Calculated properties

Cd$_{3}$BiNAs$_{2}$ in P-6m2, at p = 6 GPa | LDA | atomic volume: 23 A^3/atom
Ni$_{2}$GeSi in P2$_{1}$/m | PW91 | atomic volume: 13 A^3/atom
BiSb (bismuth antimonide) in F-43m | LDA | atomic volume: 43 A^3/atom
rock-salt CdS in Fm-3m | LAK | atomic volume: 21 A^3/atom; vs lab value: CdS (F-43m): volume 24.81 Å³/atom (diffraction)
Pb$_{2}$AlTaO$_{6}$ in P4/mmm | r2SCAN | atomic volume: 12 A^3/atom
CdI$_{2}$ (cadmium iodide) in P4$_{2}$/nmc | rVV10 | atomic volume: 41 A^3/atom; vs lab value: CdI2 (P3m1): volume 35.47 Å³/atom (diffraction)
L12 Fe$_{3}$Pd in Pm-3m | SevenNet-0 (machine-learned potential) | atomic volume: 13 A^3/atom; vs lab value: volume 13.91 Å³/atom (diffraction)
YCu in Pm-3m, at p = 4 GPa | PBEsol | atomic volume: 19 A^3/atom
ZnCdSn$_{2}$O$_{6}$ in Cm, uniaxial strain ε = -2.25% along [001] | PBE | atomic volume: 14 A^3/atom
Co$_{2}$HfSi$_{2}$ in I4/mmm | PBEsol | atomic volume: 13 A^3/atom
PrYAl$_{4}$ in F-43m, -2% (001) biaxial strain | MACE-MPA-0 (machine-learned potential) | atomic volume: 21 A^3/atom
WMoSe$_{2}$Te$_{2}$ in P2$_{1}$/m, +0.8% (001) biaxial strain | PBE+D3(BJ) | atomic volume: 23 A^3/atom
Hg$_{6}$ZnSeTe$_{6}$ in R3m, uniaxial strain ε = +1% along [0001] | PET-OMAD-S (machine-learned potential) | atomic volume: 33 A^3/atom
Sn3Zn3As4 in P-42m, at 2 GPa | PBE | atomic volume: 26 A^3/atom
PbTiO4 in Cmmm, +1.2% biaxial strain in the (001) plane | LDA | atomic volume: 12 A^3/atom
LiPt$_{3}$B in P6/mmm | PBEsol | atomic volume: 14 A^3/atom; vs lab value: LiPt3B (P-62m): volume 13.63 Å³/atom (diffraction)
rhombohedral barium titanate, -3% (0001) biaxial strain | PET-OMAD-S (machine-learned potential) | atomic volume: 12 A^3/atom; vs lab value: unstrained BaTiO3 (R3m): volume 12.84 Å³/atom (diffraction)
Hg3Zn5Se8 in Pm, +1% biaxial strain in the (001) plane | PET-MAD-S 1.6 (machine-learned potential) | atomic volume: 26 A^3/atom
KMgSb in P6$_{3}$mc | PBEsol | atomic volume: 39 A^3/atom; vs lab value: KMgSb (P4/nmm): volume 31.65 Å³/atom (diffraction)
ZnCd$_{3}$Se$_{4}$ in P-43m | MACE-MPA-0 (machine-learned potential) | atomic volume: 28 A^3/atom
CuO (cupric oxide) in P4$_{2}$/mmc, uniaxial strain ε = -2% along [110] | r2SCAN | atomic volume: 11 A^3/atom; vs lab value: unstrained CuO (C2/c): volume 10.11 Å³/atom (diffraction)
MoIr in R-3m, +1.5% biaxial strain in the (0001) plane | r2SCAN | atomic volume: 15 A^3/atom; vs lab value: unstrained MoIr (Pmma): volume 14.64 Å³/atom (diffraction)
Al$_{2}$PSb in P3m1 | PBE+D3(BJ) | atomic volume: 24 A^3/atom
Cu (copper) | r2SCAN | atomic volume: 11 A^3/atom; vs lab value: volume 11.58 Å³/atom (diffraction)
Ga$_{7}$AlSb$_{2}$As$_{6}$ in R3 | GFN1-xTB (tight binding) | atomic volume: 23 A^3/atom
Co$_{2}$NiSn$_{6}$ in P-3m1 | vdW-DF-cx | atomic volume: 20 A^3/atom
B1 scandium nitride, uniaxial strain ε = +1% along [001] | MACE-MPA-0+D3(BJ) (machine-learned potential) | atomic volume: 11 A^3/atom; vs lab value: unstrained ScN (Fm-3m): volume 11.46 Å³/atom (diffraction)
bcc silver | LAK | atomic volume: 20 A^3/atom; vs lab value: Ag (Fm-3m): volume 17.05 Å³/atom (293 K, diffraction)
MoSeS (molybdenum sulfide selenide) in C2/m, -2% (100) biaxial strain | r2SCAN+D3(BJ) | atomic volume: 19 A^3/atom
BaSrTi$_{2}$O$_{6}$ (BST50) in P4mm, uniaxial strain ε = -1.6% along [110] | PET-MAD-S 1.6+D3(BJ) (machine-learned potential) | atomic volume: 12 A^3/atom
Sn4Ge9Si3 in P3m1 | MACE-MPA-0 (machine-learned potential) | atomic volume: 26 A^3/atom
La$_{2}$PtO$_{4}$ in I4/mmm | PBEsol | atomic volume: 15 A^3/atom